Calculated properties

Pd-Au-Sn compound PdAu₃Sn in P3m1, -2.25% biaxial strain in the (0001) plane
functional: PBE
volume: 20.0 Å³ per atom

ordered AlTe₀.₅Se₀.₂₅S₀.₂₅ in P3m1
functional: PBE+D3(BJ)
volume: 26.6 Å³ per atom

InSe, sheet
functional: PBE+D3(BJ)
calculated band gap: 1.63 eV

ordered In₀.₅Ga₀.₅P₀.₅Sb₀.₅ in Pmn2₁, on the lattice of InGaAsSb
functional: PBEsol
remark: doubtful
density of states within about 0.2 eV of the Fermi level: 0.034 states/eV per atom

ordered GaSb₀.₇₅P₀.₂₅ in P-43m
functional: PBEsol
remark: doubtful
density of states within about 0.2 eV of the Fermi level: 0.020 states/eV per atom

ScBiO4 in I-4
functional: PBE
remark: doubtful
hole mass (harmonic mean over directions): 7.534 m_e

1T-SnSe₂ in P-3m1, +1.5% shear strain between [1-100] and [11-20]
functional: MACE-MPA-0+D3(BJ) (machine-learned potential)
lowest optical phonon at the zone centre (negative if imaginary): 116.7 cm⁻¹

ordered WSe₁.₂₅Te₀.₇₅ in P3m1
functional: PBE
mean electron mass: 0.55 electron masses

Ti-Nb-Co compound TiNbCo₆ in P4/mmm
functional: LDA
remark: doubtful: it includes the strain energy of another functional's geometry
energy of formation: -0.31 eV per atom

ordered Sn₀.₅Ge₀.₂₅Si₀.₂₅O₂ in Cmm2
functional: PBEsol
bulk modulus: 218 GPa

zinc-blende InN, -1.5% biaxial strain in the (001) plane
functional: LDA
remark: without LO-TO splitting
top optical phonon: 487 cm⁻¹
experimental value: InN (F-43m): highest zone-centre phonon = 457 cm⁻¹ (film, Raman scattering)

Hg₃Zn₃S₅Se in P3m1
functional: LAK
calculated band gap: 0.29 eV

iron nickel oxide Fe₂Ni₂O in Cmmm
functional: PBE
net moment: 1.50 μB per atom

lanthanum yttrium titanium oxide La₃YTi₄O₁₂ in Im-3m
functional: LDA
remark: doubtful: it includes the strain energy of another functional's geometry
energy of formation: -3.60 eV per atom

SnSi5C6 in Cm, -3.6% biaxial strain in the (001) plane
functional: PBEsol
calculated smallest direct gap: 2.363 eV

T-phase AgNbO₃, +2% biaxial strain in the (001) plane
functional: HSE06@PBE
calculated smallest direct gap: 2.913 eV
experimental value: AgNbO3 (Pbcm): optical gap = 2.8 eV (roughly, at an unstated temperature, by optical absorption, on a polycrystal)